Sc2O3 (C2/m); r2SCAN+rVV10; theoretical density 3.84 g/cm³; decomposition energy (negative if stable) 83 meV atom⁻¹; cohesive energy per atom 7.23 eV atom⁻¹ [measured: Sc2O3 (Ia-3): cohesive energy 7.03 eV per atom (with the zero-point motion left in, extrapolated to 0 K, from enthalpies of formation and atomisation); Sc2O3 (cubic, Ia-3): density 3.91 g/cm³ (single crystal)]
Mn4H17P9O23 (P1); r2SCAN+U+rVV10; theoretical density 2.35 g/cm³; decomposition energy (negative if stable) 29 meV atom⁻¹
cubic Li$_{16}$Ba$_{6}$Pd$_{7}$ (Fm$\bar{3}$m); r2SCAN meta-GGA; theoretical density 4.33 g/cm³; decomposition energy (negative if stable) 62 meV atom⁻¹; cohesive energy per atom 2.51 eV atom⁻¹; density of states at the Fermi level 0.55 per eV per atom
Zn2SiO4 (I-42d); r2SCAN meta-GGA; theoretical density 4.66 g/cm³; decomposition energy (negative if stable) 15 meV atom⁻¹; cohesive energy per atom 4.93 eV atom⁻¹ [measured: Zn2SiO4 (willemite, R-3): density 4 g/cm³ (specific gravity of mineral)]
triclinic Cu$_{15}$Al$_{16}$RhTe$_{16}$S$_{16}$ (P1), treated as non-magnetic; B3LYP; theoretical density 4.41 g/cm³
NiSc7I12 (R-3); r2SCAN+rVV10; theoretical density 4.92 g/cm³; decomposition energy (negative if stable) -9 meV atom⁻¹; cohesive energy per atom 3.86 eV atom⁻¹
tetragonal K$_{2}$Ta$_{3}$Ru$_{8}$In$_{2}$Sn$_{5}$ (P4/mmm); r2SCAN+rVV10; theoretical density 10.13 g/cm³; cohesive energy per atom 5.48 eV atom⁻¹; density of states at the Fermi level 0.223 per eV per atom
Lu2Be17 (R-3m); r2SCAN meta-GGA; theoretical density 4.49 g/cm³; decomposition energy (negative if stable) 14 meV atom⁻¹; cohesive energy per atom 4.03 eV atom⁻¹; density of states at the Fermi level 0.18 per eV per atom
cubic Tb$_{3}$Au$_{3}$Sb$_{4}$ (I$\bar{4}$3d); r2SCAN meta-GGA; theoretical density 10.62 g/cm³; decomposition energy (negative if stable) -48 meV atom⁻¹
cubic In$_{2}$SiF$_{6}$ (Fm$\bar{3}$m); r2SCAN+rVV10; theoretical density 4.25 g/cm³; decomposition energy (negative if stable) 26 meV atom⁻¹; cohesive energy per atom 4.44 eV atom⁻¹
monoclinic CuZnAlTe$_{3}$ (Cm); r2SCAN+rVV10; theoretical density 5.44 g/cm³; decomposition energy (negative if stable) 10 meV atom⁻¹; cohesive energy per atom 3.28 eV atom⁻¹
orthorhombic ZnAl$_{2}$P$_{2}$S (Imm2); r2SCAN meta-GGA; theoretical density 2.92 g/cm³; cohesive energy per atom 3.89 eV atom⁻¹
Mn7Al6B28 (P6/m); r2SCAN meta-GGA; theoretical density 4.04 g/cm³; decomposition energy (negative if stable) 53 meV atom⁻¹; cohesive energy per atom 5.46 eV atom⁻¹; density of states at the Fermi level 0.18 per eV per atom
orthorhombic CaTi$_{4}$SiN$_{3}$ (Cmcm); r2SCAN meta-GGA; theoretical density 4.09 g/cm³; decomposition energy (negative if stable) 47 meV atom⁻¹; cohesive energy per atom 5.92 eV atom⁻¹; density of states at the Fermi level 0.58 per eV per atom
tetragonal Ba$_{3}$VSe$_{5}$ (I4/mcm); r2SCAN+D4; theoretical density 5.22 g/cm³; decomposition energy (negative if stable) 11 meV atom⁻¹
In7Zr10N15 (P-3m1); GGA-PBEsol; theoretical density 6.63 g/cm³; decomposition energy (negative if stable) 47 meV atom⁻¹; density of states at the Fermi level 0.10 per eV per atom